Computed values

HSEsol gives ZrTaC2 in P-3m1 an electronic density of states near the Fermi level (within about 0.4 eV) of 0.196 states/eV per atom, a VRH shear modulus G of 225.8 GPa, a Young's modulus E in the Hill approximation of 542.3 GPa, a c11 of 591.1 GPa, a c12 of 146.5 GPa and a c13 of 169.1 GPa. WC predicts that C40 CrSi2 in P6222 has an average volume per atom of 11.7 A^3/atom. In experiments on it, the volume is 12.02 Å³/atom (diffraction). PET-OMat-S+D3(BJ) (machine-learned potential) gives monoclinic Ba2BiO6Ta (-1.5% uniaxial strain along [010]) an average volume per atom of 15.8 A^3/atom. DFT (LDA) predicts that TiNb2Cu in P4mm has an electronic density of states near the Fermi level (within about 0.2 eV) of 0.974 states/eV per atom and an average Fermi velocity of 3.299 10⁵ m/s.